r²SCAN gives Be₂SrN₂ in No. 140 a volume of 12 Å³/atom. Experimentally, it has a volume of 11.93 Å³/atom (diffraction).
GGA-PBEsol predicts that a Mo substitutional on Hf (next to 6 C) in ZrHfCN in No. 156 (1 out of 8) has a density of states within about 0.4 eV of the Fermi level of 0.283 states/eV per atom.
HSE predicts that the Ga₄InP₂Sb₃(112̄0) surface in No. 160 (film thickness 6.3 Å) (remark: doubtful: it includes the strain energy of another functional's geometry) has a surface energy of 0.6 J/m2.
HSEsol gives the (100) facet of okayamalite (Ca₂B₂SiO₇) (film thickness 10.6 Å) a theoretical smallest direct gap of 6.236 eV.
r2SCAN+D3(BJ)-ATM gives ThZr2O6 in C2/m an electron effective mass of 1.70 m_e.
r²SCAN predicts that the (11-20) surface of CaHgO2 in P63/mmc (5.3 Å film) has an ionization potential of 4.7 eV.
GGA-PBEsol gives a Mg substitutional on Mn (site 2 of 2) in SnMn₂CaO₆ in No. 146 (1 out of 8) a net spin moment of the cell of 27 μB and a largest spin moment on one atom of 3.751 μB.
HSE predicts that GaFe₂Mn in No. 71 has a magnetic moment of 2.1 μB/atom.
GGA-PBEsol gives a (110) slab of AuRhLa₃ (≈12-Å-thick layer with the outermost La substituted by Lu, indices in the ordered crystal's lattice basis) a mean distance to the nearest neighbour of 2.769 Å, a height between the outermost atoms of 9.696 Å and a distance from a replaced site to the nearest atom of the rest of the film of 2.607 Å.
LDA (VWN) gives Sn₂Hg₂Sr₃ in No. 71 a theoretical band gap of 0.0 eV.
r²SCAN predicts that Y5AsSb4 in I4/mmm has a volume of 29 Å³/atom.
MS-B86bl predicts that Ti3Pd5 in P4/mmm has a density of states within about 0.4 eV of the Fermi level of 0.680 states/eV per atom.
GGA-PBEsol predicts that a neutral vacant Ir site (next to 4 Ir and 6 Si) in Ni₄PtIr₃Si₈ in No. 6 (pure-element reservoirs, 32-atom supercell) has a formation energy of 1.8 eV.
MACE-MPA-0 (machine-learned potential) predicts that O substituting for N (site 1 of 4) in GaAl2N3 in C2/m (1 in 18) has a substitution energy of -2.6 eV.
GGA-PBEsol predicts that Te substituting for P (site 1 of 2) in B7N5P2 in R3m (16.7% Te) has a density of states within about 0.4 eV of the Fermi level of 0.097 states/eV per atom.
GGA-PBEsol predicts that a Cl substitutional on S in Al₂Cu₂STe₃ in No. 5 (1 out of 4) has a theoretical widest gap near the Fermi level of 0.889 eV and a theoretical gap between filled and empty levels of 0.000 eV.